| compound | space group | system | method | volume per atom [Å3/atom] | lab value |
|---|---|---|---|---|---|
| SbBN2 | C2/m | biaxially strained by +2.4% in the (100) plane | rVV10 | 14.5 | - |
| B2 RuTi | Pm-3m | - | PBEsol | 14.1 | volume 14.42 Å³/atom (diffraction) |
| InGa2AlSb4 | Pmm2 | at 4 gigapascals | PET-OMat-S (machine-learned potential) | 29.3 | - |
| Ga2NP | R3m | - | LDA | 15.3 | - |
| ordered Mg0.5Zn0.5O | Ima2 | - | PBE | 12.4 | - |
| InGaAsBi | Pmm2 | - | PET-OMAD-S (machine-learned potential) | 29.8 | - |
| cubic Laves phase ScAl2 | - | - | PBE | 18.1 | - |
| In5AlP6 | Pm | biaxially strained by +1% in the (001) plane | PBE | 25.8 | - |
| Al4N3P | P3m1 | - | LDA | 12.2 | - |
| Zr10Al3As3 | P-62m | - | SevenNet-0 (machine-learned potential) | 20.5 | - |
| ScInAl2O6 | R3 | - | SevenNet-l3i5+D3(BJ) (machine-learned potential) | 10.1 | - |
| PbSrTi2O6 | Fm-3m | +1% uniaxial strain along [001] | PET-MAD-S 1.6+D3(BJ) (machine-learned potential) | 12.0 | - |